Within DD-r²SCANH, CuNbO3 (C2/m) (+2.4% biaxial strain in the (001) plane) is found to have a calculated smallest direct gap of 2.416 eV. As measured, unstrained CuNbO3 (C2/m) has a smallest direct gap of 2.09 eV (powder, diffuse reflectance). Within DFT-PBEsol, NiAu3In8 (Pm-3m) is found to have a bulk modulus of 77 GPa.